Lattice constant c: calculated and measured

Ti2AlC MAX phase (P63/mmc). Calculations give 13.82 Å with revPBE, 13.66 Å with PBE0, 13.72 Å with r²SCAN, 13.51 Å with LDA, 13.64 Å with PBEsol, 13.67 Å with HSE06, 13.66 Å with vdW-DF-cx and 13.72 Å with BEEF-vdW. Experiment gives 13.647 Å (powder XRD) and 13.645 Å (powder, X-ray diffraction).

Nb5Ge3 (P63/mcm). Calculations give 5.311 Å with r²SCAN. Experiment gives 5.33 Å (hexagonal, impurity phase in Nb3Ge sample) and 5.37 Å (β, Mn5Si3 type).

BaSe3 (P-421m). Calculations give 4.134 Å with PBEsol and 4.282 Å with r²SCAN. Measurements give 4.25 Å (BaS3 type, X-ray powder diffraction).

NdZnAsO (P4/nmm). Calculations give 8.757 Å with PBEsol. Measurements give 8.949 Å (powder).

SrAlGe (P-6m2). Calculations give 4.76 Å with PBE, 4.656 Å with PBEsol and 4.779 Å with r²SCAN. Measurements give 4.741 Å (experimental lattice constant quoted from Evans et al.), 4.744 Å (X-ray diffraction) and 4.72 Å (single crystal, 160 K, single-crystal X-ray diffraction).

NaMgBi (P4/nmm). Calculations give 7.795 Å with r²SCAN. Experiment gives 7.816 Å (single crystal, 298 K, single-crystal X-ray diffraction).

CaMg2N2 (P-3m1). Calculations give 6.04 Å with PBEsol, 6.117 Å with PBE and 6.058 Å with r²SCAN. Experiment gives 6.091 Å.

defect chalcopyrite ZnIn2Se4. Calculations give 11.77 Å with PBE, 11.48 Å with PBEsol and 11.64 Å with r²SCAN. Measurements give 11.42 Å (defect chalcopyrite, 298 K).